AlNbO4 (P2/c, #13); HSE06 hybrid DFT; computed band gap 4.75 eV
YCuOSe (P4/nmm, #129), P = 2.5 GPa; DFT (PBEsol); computed band gap 1.44 eV [experimental value: YCuOSe (P4/nmm) at ambient pressure: optical gap = 2.58 eV (polycrystal, bulk sample)]
LaCuSnS3 (P21/m, #11); HSE06 hybrid DFT (remark: doubtful: this method may have relaxed the cell to another structure than the given one); computed band gap 2.28 eV
ordered GeS0.2Se0.6Te0.2 (R3m, #160), (0001) biaxial strain, ε = +1%; DFT (PBEsol); computed band gap 0.29 eV
YAuSSe (Cmm2, #35); GW (G0W0@PBEsol); computed band gap 0.89 eV
Cd2HfO4 (C2/m, #12); HSE06 hybrid DFT; computed band gap 3.17 eV
Ti2Sn (Cmmm, #65); HSE06 hybrid DFT; computed band gap 0.00 eV
CsAuMnTe2 (Cmme, #67); DFT-LDA (remark: not the ground state); computed band gap 0.38 eV
Al5N2As3 (R3m), on the lattice of Ga5N2As3; r2SCAN meta-GGA; computed band gap 0.00 eV
ordered K1.5Na0.5Te2O5 (Pm, #6); DSH; computed band gap 5.19 eV
Mo2SnC (P-6m2, #187); HSE06 hybrid DFT; computed band gap 0.00 eV
NaFeO6Br (P312, #149), at the lattice parameters of NaFeO6I; GW (G0W0@r²SCAN); computed band gap 1.50 eV
ordered SrCaMgAs0.5P1.5 (Cm, #8); HISS; computed band gap 2.07 eV
Cs2AgBiBr6 (Fm-3m, #225), (001) biaxial strain, ε = +0.5%; M11; computed band gap 6.78 eV [experimental value: unstrained Cs2AgBiBr6 (elpasolite (double perovskite), Fm-3m): band gap = 2.19 eV (powder, indirect)]
ordered In0.75Ga0.25As0.25P0.25Sb0.5 (Cm, #8); SG4; computed band gap 0.00 eV
V2Pt3Zn (P4/mmm); PBEsol+DMFT; computed band gap 0.00 eV
Rb2TeS2 (Cmc21); HSE06 hybrid DFT; computed band gap 2.00 eV
Pb2MgSnSe4 (P2/m); HISS; computed band gap 0.27 eV
TiPt2 (I4/mmm, #139), at the lattice parameters of HfPt2; HISS; computed band gap 0.00 eV
ZrHgSe2 (R3m, #160); r²SCANh; computed band gap 0.95 eV
NiWO4 (P2/c), +2% biaxial strain in the (001) plane, other dimensions held; HSE06 hybrid DFT (remark: not the ground state); computed band gap 3.78 eV [experimental value: unstrained NiWO4 (monoclinic wolframite, P2/c): band gap = 3.0 eV (powder, 300 K, optical absorption)]
ordered LaAlSe0.5S1.5 (Cm, #8); DD-r²SCANH; computed band gap 0.84 eV
KTlIn2Cl4 (P2/m, #10), at the lattice parameters of RbTlIn2Cl4; r2SCAN meta-GGA; computed band gap 2.39 eV
SnGeSi (P3m1, #156), (0001) biaxial strain, ε = -2%; DFT-LDA; computed band gap 0.00 eV